Simulation summary

When PbSe2O6 (space group P2_1/c) is calculated with WC, the V/N is 16 Å^3/atom. We ran hybrid DFT (HSE06) on In4AsSb3 (space group Pmm2) and found that its V/N is 33 Å^3/atom. When GaNbF6 (space group Fm-3m) is calculated with AM05, the V/N is 23 Å^3/atom. In the lab, unstrained Ta2O5 (Pmmm) shows a volume of 12.73 Å³/atom (diffraction). We ran DFT (r2SCAN) on Ta2O5 (space group Pmmn) (-2% biaxial strain in the (001) plane) and found that its V/N is 13 Å^3/atom. When Al3PSb2 (space group I-4m2) is calculated with DFT (PBEsol), the V/N is 26 Å^3/atom. We ran DFT (PBEsol) on Na3TaS4 (space group I-42m) and found that its V/N is 28 Å^3/atom. When BaSe2O6 (space group R3) is calculated with optPBE-vdW, the V/N is 24 Å^3/atom. Experiment gives PbHfO3 (Pbam) a volume of 13.97 Å³/atom (diffraction). When PbHfO3 (space group R3c) is calculated with DFT (r2SCAN), the V/N is 14 Å^3/atom. As measured, MoB (I41/amd) has a volume of 10.23 Å³/atom (diffraction). When β-MoB is calculated with HISS, the V/N is 10 Å^3/atom. As measured, Cu3Sn (Cmcm) has a volume of 14.29 Å³/atom (293 K, diffraction). We ran PET-MAD-S 1.6 (machine-learned potential) on Cu3Sn (space group P6_3/mmc) and found that its V/N is 14 Å^3/atom. We ran PET-MAD-S 1.6 (machine-learned potential) on Hf2GaBi3 (space group P-4m2) (-4.5% biaxial strain in the (001) plane) and found that its V/N is 23 Å^3/atom. When SnGe (space group Cm) is calculated with HSE03, the V/N is 29 Å^3/atom.